| Formula | Space group | Case | Theory | Remark | Result | measured |
|---|---|---|---|---|---|---|
| Bi2 O5 Ti1 | Cmc21 | S replacing O (1-fold site), 1 in 20 | HSE06 | - | calculated largest eigenvalue gap in the neighborhood of the Fermi level 3.596 eV; calculated ε(lowest unoccupied) − ε(highest occupied) 3.596 eV | - |
| CsCdVCl6 | P312 | neutral H interstitial, 27-atom cell | WC | doubtful | calculated largest eigenvalue gap in the neighborhood of the Fermi level 1.775 eV | - |
| C3 Hg1 K1 N3 S3 | P21/m | Si replacing N (site 3 of 3), 16.7% Si | r2SCAN+D4+SOC | - | calculated largest eigenvalue gap in the neighborhood of the Fermi level 0.288 eV; calculated ε(lowest unoccupied) − ε(highest occupied) 0.000 eV | - |
| lithium orthoniobate | P2/c | - | HSE06 | - | calculated largest eigenvalue gap in the neighborhood of the Fermi level 5.581 eV; calculated ε(lowest unoccupied) − ε(highest occupied) 5.581 eV | - |
| magnesium orthosilicate | Cmc21 | Ru replacing Si, 1 in 6 | r²SCAN | doubtful | calculated largest eigenvalue gap in the neighborhood of the Fermi level 1.619 eV | undoped Mg2SiO4 (forsterite, olivine, Pnma): band gap 8.8 eV (approximate) |
| MgAgCl3 | P21/m | neutral Ag vacancy, 40-atom cell | TASK | - | calculated largest eigenvalue gap in the neighborhood of the Fermi level 4.767 eV; calculated ε(lowest unoccupied) − ε(highest occupied) 0.000 eV | - |
| ordered Hf0.5Ti0.5S2 | P21/m | neutral interstitial S, 36-atom cell | HSE06+D3(BJ) | - | calculated largest eigenvalue gap in the neighborhood of the Fermi level 1.237 eV; calculated ε(lowest unoccupied) − ε(highest occupied) 1.237 eV | - |
| strontium orthostannate | Cmce | - | HSE06 | - | calculated largest eigenvalue gap in the neighborhood of the Fermi level 4.677 eV; calculated ε(lowest unoccupied) − ε(highest occupied) 4.677 eV | optical gap 4.6 eV (roughly, at an unstated temperature, by optical absorption) |
| Hg15BiO16 | Cm | - | rVV10 | - | calculated largest eigenvalue gap in the neighborhood of the Fermi level 0.608 eV; calculated ε(lowest unoccupied) − ε(highest occupied) 0.000 eV | - |
| Ag3 Ga1 In2 Se6 | C2 | neutral Se vacancy (site 3 of 6), 24-atom cell | PBEsol | - | calculated largest eigenvalue gap in the neighborhood of the Fermi level 0.573 eV; calculated ε(lowest unoccupied) − ε(highest occupied) 0.573 eV | - |
| Sr1 Te2 | Pnma | Se replacing Te (8-fold site), 12.5% Se | HSE06 | - | calculated largest eigenvalue gap in the neighborhood of the Fermi level 0.693 eV; calculated ε(lowest unoccupied) − ε(highest occupied) 0.693 eV | - |
| Pb2TeO5 | P-1 | - | HSE06 | - | calculated largest eigenvalue gap in the neighborhood of the Fermi level 2.934 eV; calculated ε(lowest unoccupied) − ε(highest occupied) 2.934 eV | - |
| Cd1 S1 Te2 Zn2 | P3m1 | neutral Te antisite on the S site, 24-atom cell | HSE12 | - | calculated largest eigenvalue gap in the neighborhood of the Fermi level 2.111 eV; calculated ε(lowest unoccupied) − ε(highest occupied) 2.111 eV | - |
| Li2 O4 Rh1 Sc1 | P2/m | Cd replacing Li (site 2 of 2), 1 in 8 | TPSSh | - | calculated largest eigenvalue gap in the neighborhood of the Fermi level 2.175 eV; calculated ε(lowest unoccupied) − ε(highest occupied) 0.000 eV | - |
| InGaAl2N4 | I-4 | neutral In-on-Ga antisite, 32-atom cell | HSE06@PBE | - | calculated largest eigenvalue gap in the neighborhood of the Fermi level 3.200 eV; calculated ε(lowest unoccupied) − ε(highest occupied) 3.200 eV | - |
| Fe1 Na1 O8 S2 | C2/m | Co replacing Fe, 1 in 4 | HISS | not the ground state | calculated largest eigenvalue gap in the neighborhood of the Fermi level 3.220 eV; calculated ε(lowest unoccupied) − ε(highest occupied) 3.220 eV; total magnetic moment per cell 19 μB; largest single-site spin moment (m_max) 4.286 μB | - |
| Pt1 S1 Se3 Zr1 | Pm | - | GW (G0W0 from HSE06) | - | calculated largest eigenvalue gap in the neighborhood of the Fermi level 1.073 eV; calculated ε(lowest unoccupied) − ε(highest occupied) 1.073 eV | - |
| manganese thiochromite | P-1 | neutral S vacancy (4-fold site), 28-atom cell | HSE06 | - | calculated largest eigenvalue gap in the neighborhood of the Fermi level 0.708 eV; calculated ε(lowest unoccupied) − ε(highest occupied) 0.708 eV; total magnetic moment per cell 0.000 μB; largest single-site spin moment (m_max) 4.289 μB | - |
| magnesium heptaboride | C2/m | Cl replacing B (site 1 of 5), 1 in 56 | HSE06 | - | calculated largest eigenvalue gap in the neighborhood of the Fermi level 0.523 eV; calculated ε(lowest unoccupied) − ε(highest occupied) 0.523 eV | undoped MgB7 (Imma): band gap 1.9 eV (single crystal, UV-vis spectroscopy) |
| ordered BaSe0.25Te0.75 | Pmmm | S replacing Te (site 2 of 2), 1 in 12 | PBEsol | - | calculated largest eigenvalue gap in the neighborhood of the Fermi level 1.487 eV; calculated ε(lowest unoccupied) − ε(highest occupied) 1.487 eV | - |
| Bi1 I1 O2 Ra1 | Cmcm | Se replacing I, 1 in 8 | SOGGA | - | calculated largest eigenvalue gap in the neighborhood of the Fermi level 2.278 eV; calculated ε(lowest unoccupied) − ε(highest occupied) 0.188 eV | - |
| Cu1 In1 O4 Si1 | Imma | Bi replacing Si, 1 in 6 | HSE06 | - | calculated largest eigenvalue gap in the neighborhood of the Fermi level 1.072 eV; calculated ε(lowest unoccupied) − ε(highest occupied) 0.496 eV; total magnetic moment per cell 1 μB; largest single-site spin moment (m_max) 0.424 μB | - |
| Mg1 Te4 Y2 | I41/amd | Se replacing Te, 1 in 16 | PBEsol | - | calculated largest eigenvalue gap in the neighborhood of the Fermi level 0.537 eV; calculated ε(lowest unoccupied) − ε(highest occupied) 0.537 eV | - |
| La1 Mg2 P3 Zn1 | P63/mmc | As replacing P (3-fold site), 1 in 18 | HSE06 | - | calculated largest eigenvalue gap in the neighborhood of the Fermi level 1.129 eV; calculated ε(lowest unoccupied) − ε(highest occupied) 1.129 eV | - |
| CdZn4S4Se | I-4m2 | - | HSE06 | - | calculated largest eigenvalue gap in the neighborhood of the Fermi level 2.700 eV; calculated ε(lowest unoccupied) − ε(highest occupied) 2.700 eV | - |
| ordered CsCl0.25I0.75 | Cmmm | - | HSE06 | - | calculated largest eigenvalue gap in the neighborhood of the Fermi level 4.811 eV; calculated ε(lowest unoccupied) − ε(highest occupied) 4.811 eV | - |
| Ga4Al4PAs7 | R3 | - | r2SCANh | - | calculated largest eigenvalue gap in the neighborhood of the Fermi level 0.764 eV; calculated ε(lowest unoccupied) − ε(highest occupied) 0.764 eV | - |
| cristobalite-type germania | P41212 | Pd replacing Ge, 1 in 8 | GW (G0W0 from r2SCAN) | - | calculated largest eigenvalue gap in the neighborhood of the Fermi level 2.616 eV; calculated ε(lowest unoccupied) − ε(highest occupied) 2.616 eV | undoped GeO2 (rutile, P42/mnm): band gap 4.68 eV |
| Bi2 Ge1 Te4 | R-3m | Mo replacing Bi, 1 in 8 | HSE06 | - | calculated largest eigenvalue gap in the neighborhood of the Fermi level 0.870 eV; calculated ε(lowest unoccupied) − ε(highest occupied) 0.870 eV; total magnetic moment per cell 3 μB; largest single-site spin moment (m_max) 2.506 μB | undoped Bi2 Ge1 Te4 (trigonal, R-3m): band gap 0.19 eV |
| H4 La2 Po1 | R-3m | - | HSE06 | - | calculated largest eigenvalue gap in the neighborhood of the Fermi level 2.154 eV; calculated ε(lowest unoccupied) − ε(highest occupied) 2.154 eV | - |
| double perovskite NaLa2RuO6 | - | - | HISS | not the ground state | calculated largest eigenvalue gap in the neighborhood of the Fermi level 3.437 eV; calculated ε(lowest unoccupied) − ε(highest occupied) 3.437 eV; largest single-site spin moment (m_max) 1.934 μB | ordered moment 1.87 μB (for Ru, at 4 K, by neutron diffraction, on a powder) |
| Ba2SrCaS4 | P2/m | P substituting for S (next to 3 Ba, 1 Ca and 2 Sr), 1 in 16 | RS-DDH | doubtful: the run may have ended in a false, metastable or unconverged electronic or spin state | calculated largest eigenvalue gap in the neighborhood of the Fermi level 1.958 eV; calculated ε(lowest unoccupied) − ε(highest occupied) 0.000 eV | - |